Simulation summary

According to r2SCAN meta-GGA, antifluorite Ca2Ge (remark: without LO-TO splitting) has a highest-frequency Γ mode without LO–TO splitting of 193 cm^-1. According to r2SCAN meta-GGA, Cs2Mg2PSb (space group P4mm) has an average electron effective mass of 0.38 m_e. According to GGA-PBEsol, MgV2O6 (space group C2/m) has an atomic volume of 13.2 Å^3/atom. In the lab, it shows a volume of 11.28 Å³/atom (diffraction). At the HISS level, VAg3Te4 (space group P-43m) (biaxially strained by -2% in the (110) plane) shows a calculated minimum direct band gap of 1.514 eV, an elastic strain energy of 2.515 meV per atom and an average in-plane stress (σxx + σyy)/2 (tensile > 0) of -0.584 GPa.